Within HSE06 with spin-orbit coupling, O$_{11}$Pb$_2$Se$_2$V$_2$ (P$\bar{1}$) (r2SCAN-optimized structure) is found to have a calculated direct band gap of 3.68 eV.
stolzite (O$_4$PbW) was studied in hybrid DFT (HSE06), where its static dielectric constant equals 32.6. In experiments on it, the static permittivity is 21.4 (ceramic, microwave frequency).
spinel Ge$_3$N$_4$ was studied in vdW-DF3-opt2, where its formation energy per atom equals -0.09 eV atom⁻¹. Measurements on Ge3N4 (phase not stated) find a formation enthalpy of -15.1 kcal/mol, or -0.0935 eV/atom (298 K).
Within optB86b-vdW, tetragonal O$_4$PTb is found to have an a of 6.931 angstrom and a unit-cell parameter c of 6.066 angstrom. As measured, it has a = 6.932, c = 6.061 Å (xenotime, single crystal, single-crystal X-ray diffraction).
Within DFT (PBEsol), V4O7 (P-1) is found to have an a of 5.484 angstrom, a b of 6.722 angstrom, a unit-cell parameter c of 6.973 angstrom, an α of 64.33 deg, a lattice angle β of 70.52 deg and a unit cell angle ∠(a, b) of 75.00 deg. In experiments on it, a = 5.504 Å (four-circle X-ray diffraction, on the paper's own axes).
Within DFT (r2SCAN), SmRh2 (Fd-3m) is found to have a cell volume per atom of 18.0 A^3/atom. Experiment gives it a volume of 17.61 Å³/atom (diffraction).
Within r2SCAN+D4, chalcostibite CuSbS2 (Pnma) (remark: the highest polar mode's) is found to have a TO phonon frequency at Γ of 347 cm-1.
Within DFT-LDA, EuWO4 (I41/a) is found to have a static dielectric constant of 24.0. In the lab, it shows a static permittivity of 7.3 (scheelite type, at 450 kHz).
CsNO$_3$ (P3$_1$) was studied in r2SCANh, where its a equals 10.867 angstrom and its unit-cell parameter c equals 7.698 angstrom. Experimentally, it has a = 10.902, c = 7.74 Å (diffraction).
B2 TiRu (Pm-3m) was studied in PBE+D3, where its a equals 3.046 angstrom. Experiment gives TiRu (Pm-3m) a = 3.07 Å (B2).
Within LAK, B$_6$Sr (Pm$\bar{3}$m) is found to have a calculated direct band gap of 0.28 eV. In the lab, B6Sr (Pm-3m) shows a band gap of 1.0 eV (cubic hexaboride (CaB6 type), 20 K, ARPES).
Within DFT (r2SCAN), GaInO$_3$ II is found to have a formation energy per atom of -1.97 eV atom⁻¹.
BPt$_2$ (P6$_3$/mmc) was studied in optB86b-vdW, where its formation energy per atom equals -0.17 eV atom⁻¹.
Within AM05, Li2WO3(TeO3) (P21/c) is found to have an a of 5.374 angstrom, a b of 13.072 angstrom, a unit-cell parameter c of 8.555 angstrom and a lattice angle β of 125.14 deg.
tetragonal C$_2$Ce (I4/mmm) was studied in r2SCAN+D4, where its formation energy per atom equals -0.31 eV atom⁻¹. In experiments on it, the formation enthalpy is -76.21 kJ/mol, or -0.2633 eV/atom (298 K, direct synthesis calorimetry).
AlAs was studied in HSEsol, where its characteristic Debye temperature Θ equals 402 K. In experiments on AlAs (F-43m), the Debye temperature is 417 K (cubic, 300 K).
Within r2SCAN+U, thortveitite-type Mn$_2$O$_7$P$_2$ (C2/m) is found to have an a of 6.646 angstrom, a b of 8.598 angstrom, a unit-cell parameter c of 4.550 angstrom and a lattice angle β of 102.63 deg. When it is measured, a = 6.62, b = 8.578, c = 4.538 Å (powder, 296 K, X-ray diffraction, on the paper's own axes).
Within HSEsol, Ag$_2$Lu (I4/mmm) is found to have a formation energy per atom of -0.34 eV atom⁻¹.
Within r2SCAN+D4, tetragonal scheelite BiO$_4$V (I4$_1$/a) is found to have a static dielectric constant of 65.8. Experiment gives BiO4V (C2/c) a static permittivity of 68 (polycrystal, microwave measurement at 5 GHz).
Within DFT-LDA, CaCuP2O7 (P21/c) is found to have a cell volume per atom of 11.2 A^3/atom. In experiments on CaCuP2O7 (P21/c), the volume is 11.77 Å³/atom (diffraction).
C40 Si$_2$V was studied in r2SCAN+rVV10, where its cohesive energy per atom equals 5.35 eV atom⁻¹.
Within B3LYP, KB3O5 (P21/c) is found to have a formation energy per atom of -2.64 eV atom⁻¹. Experimentally, K2B6O10 (phase not stated) has a formation enthalpy of -1107.4 kcal/mol (polycrystal, 298 K, solution calorimetry).
Within RPBE, Mn5Si3O12 (Ia-3d) is found to have a formation energy per atom of -1.89 eV atom⁻¹.
NaO$_4$V$_2$ (C2/c) was studied in optB88-vdW, where its a equals 11.896 angstrom, its b equals 5.626 angstrom, its unit-cell parameter c equals 4.908 angstrom and its lattice angle β equals 106.17 deg.